intermetallic WNb3 [#123] was studied in LAK, where its volume per atom equals 18.3 Å³ per atom.
zincblende CdSe [#216] (uniaxially strained by -1% along [110]) was studied in DFT (PBE), where its volume per atom equals 29.8 Å³ per atom. Experimentally, unstrained CdSe (P63mc) has a volume of 28.05 Å³/atom (diffraction).
Within non-SCC DFTB (tight binding), wurtzite SiC (uniaxially strained by -0.5% along [0001]) is found to have a volume per atom of 10.5 Å³ per atom. Experimentally, unstrained SiC (P63mc) has a volume of 10.34 Å³/atom (diffraction).
CoPd3Ni2 [Amm2] (+3% biaxial strain in the (001) plane) was studied in EAM (force field), where its volume per atom equals 13.6 Å³ per atom.
HfZr5C3N3 [#8] was studied in PET-OMAD-S (machine-learned potential), where its volume per atom equals 12.2 Å³ per atom.
HfZrGe2O8 [#21] was studied in r2SCAN meta-GGA, where its volume per atom equals 12.3 Å³ per atom.
Fe3Ga3N4Cl4 [#44] was studied in MACE-MPA-0 (machine-learned potential), where its volume per atom equals 15.2 Å³ per atom.
Mg3Hg3S5Se [#156] was studied in r2SCAN meta-GGA, where its volume per atom equals 24.9 Å³ per atom.
Within PET-MAD-S 1.6 (machine-learned potential), YAuS2O8 [Amm2] (at 10 GPa) is found to have a volume per atom of 11.6 Å³ per atom.
ordered Ni2Ge0.75Si0.25 [#25] (uniaxially strained by +0.75% along [010]) was studied in r2SCAN meta-GGA, where its volume per atom equals 11.4 Å³ per atom.
Within r2SCAN+D4, InNa3O2 [Pmmm] is found to have a volume per atom of 16.9 Å³ per atom.
Within PET-OMAD-S+D3(BJ) (machine-learned potential), ordered Si2.5Ge0.5C2 [#82] (biaxial ε_∥ = +1%, (001) plane) is found to have a volume per atom of 11.9 Å³ per atom.